DFT results

- In5AlP6 (space group P-4m2), uniaxial [001] strain of +2.4%: HSE06@PBE calculated band gap 1.32 eV
- Hf2Ag (space group Cmmm): SevenNet-l3i5 (machine-learned potential) formation energy 0.07 eV per atom
- Ca2CrO4 (space group I4/mmm): PBE volume 11.9 Å³ per atom
- HfGeN2 (space group C2/m): PET-MAD-S 1.6 (machine-learned potential) volume 13.3 Å³ per atom
- HInO2 (space group Pmn2_1): HSE06@PBE calculated smallest direct gap 3.578 eV; vs experimental value: optical gap = 3.7 eV (at an unstated temperature, by diffuse reflectance, on a powder)
- HfWO4 (space group P21), +4.5% shear strain between [100] and [010]: PET-OMat-S (machine-learned potential) energy relative to the unstrained cell 9.908 meV/atom, shear stress 6.074 GPa
- Zr3Si3N8 (space group R3), (0001)-plane biaxial strain: -2.4%: PBEsol lattice constant a 8.961 Å, lattice constant c 6.790 Å, density 4.958 g/cm³, mean distance to the nearest neighbour 1.805 Å, shortest distance from Si to its first shell of neighbours 1.709 Å, longest distance from Si to its first shell of neighbours 1.798 Å
- Ba3Cr2O5F2 (space group I4/mmm): PBE+U largest spin moment on one atom 2.860 μB
- TmMn6S8 (space group P1): PBE volume 15.8 Å³ per atom
- BaHfGe2Cl (space group Cc), uniaxial [100] strain of -2.4%: PET-MAD-S 1.6 (machine-learned potential) volume 25.3 Å³ per atom
- Tl2LiInCl6 (space group P-3m1): PBE volume 28.5 Å³ per atom
- Ag3CuI4 (space group P-43m), (110)-plane biaxial strain: +0.8%: PBE density 5.407 g/cm³, mean distance to the nearest neighbour 2.736 Å, shortest distance from Ag to its first shell of neighbours 2.871 Å, longest distance from Ag to its first shell of neighbours 2.874 Å, strain normal to the (110) plane -0.864 %